First-principles data

Crystal  Space group  Functional  Remark  Result  experimental value
tetragonal Ga₄GeSb₂Te  I-42m  HSE06  -  calculated least direct gap 0.79 eV; density 5.39 g/cm³; energy above competing phases 6 meV/atom  -
orthorhombic Zr₃Sn₇O₂₀  Cmmm  HSE06  -  calculated least direct gap 4.01 eV; calculated band gap with spin-orbit coupling 4.02 eV  -
SrLaMnNbO6  Pc  HSE06  -  calculated least direct gap 3.32 eV; calculated band gap with spin-orbit coupling 3.29 eV  -
SrZn2N2  P-3m1  HSE06  -  calculated least direct gap 1.65 eV; calculated band gap with spin-orbit coupling 1.65 eV; density 6.09 g/cm³; energy above competing phases 14 meV/atom  band gap = 1.6 eV (powder)
tetragonal Li₂MgSnS₄  I-4  HSE06  -  calculated least direct gap 3.62 eV; calculated band gap with spin-orbit coupling 3.60 eV  -
rhombohedral In₃CrO₆  R-3  HSE06  -  calculated least direct gap 3.03 eV; calculated band gap with spin-orbit coupling 2.99 eV  -
orthorhombic Zr₃WN₆  Iba2  HSE06  -  calculated least direct gap 2.32 eV  -
H-LaBO3  P21/m  HSE06+D3  -  calculated least direct gap 6.65 eV; density 5.26 g/cm³; energy above competing phases 19 meV/atom  density = 5.12 g/cm³ (high-temperature monoclinic, X-ray density)
SrZnAsF  P4/nmm  HSE06  -  calculated least direct gap 1.50 eV; calculated band gap with spin-orbit coupling 1.40 eV; density 5.28 g/cm³; energy above competing phases -4 meV/atom  -
cubic silver(I) tungstate  -  HSE06  -  calculated least direct gap 3.36 eV; density 7.33 g/cm³; energy above competing phases 7 meV/atom  band gap = 3.21 eV (powder, diffuse reflectance); Ag2WO4 (high-temperature, Pnn2): density = 7.88 g/cm³
tetragonal Pb₃SnTe₄  P4/mmm  HSE06  -  calculated least direct gap 0.67 eV  -
Pr3TbO6  R-3  HSE06  4f levels left out  calculated least direct gap 5.37 eV  -
ZnHfN2  P3m1  HSE06  -  calculated least direct gap 3.78 eV  -
diamond cubic silicon  -  HSE06  -  calculated least direct gap 3.31 eV; density 2.32 g/cm³; energy above competing phases 0 meV/atom  smallest direct gap = 3.35 eV (diamond structure, at Gamma point), density = 2.33 g/cm³ (bulk)
tetragonal Ga₂GeS  I-42d  HSE06  -  calculated least direct gap 1.57 eV  -
Ba3GeO4  Pmn21  HSE06  -  calculated least direct gap 3.50 eV; density 5.55 g/cm³; energy above competing phases 128 meV/atom  -
hexagonal BiTa₇O₁₉  P-6c2  HSE06  -  calculated least direct gap 4.53 eV  -
corundum-type gallium(III) oxide  -  r²SCANh  -  calculated least direct gap 4.83 eV; calculated band gap with spin-orbit coupling 4.57 eV; density 6.52 g/cm³; energy above competing phases 18 meV/atom  smallest direct gap = 5.32 eV (corundum), band gap = 5.1 eV (α, corundum), density = 6.44 g/cm³ (alpha)
monoclinic Ca₇W₄O₁₉  C2/m  HSE06  -  calculated least direct gap 4.25 eV; density 6.01 g/cm³; energy above competing phases 89 meV/atom  -
trigonal Bi₂Sn₂S₅  P-3m1  HSE06  -  calculated least direct gap 0.80 eV  -
Er3GaS6  Cmc21  HSE06  4f levels left out  calculated least direct gap 3.06 eV; calculated band gap with spin-orbit coupling 3.02 eV  band gap = 3.08 eV (powder, optical absorption edge)
trigonal Ba₅Cr₅O₁₄  P-3m1  HSE06  -  calculated least direct gap 0.57 eV  -
stannite copper magnesium tin selenide  -  HSE06  -  calculated least direct gap 1.04 eV; calculated band gap with spin-orbit coupling 0.97 eV; density 5.01 g/cm³; energy above competing phases -4 meV/atom  density = 5.197 g/cm³ (tetragonal, X-ray density)
tetragonal SrTiN₂  P4/nmm  HSE06+D3  -  calculated least direct gap 1.94 eV; density 4.90 g/cm³; energy above competing phases -139 meV/atom  band gap = 1.63 eV (polycrystal, optical absorption edge)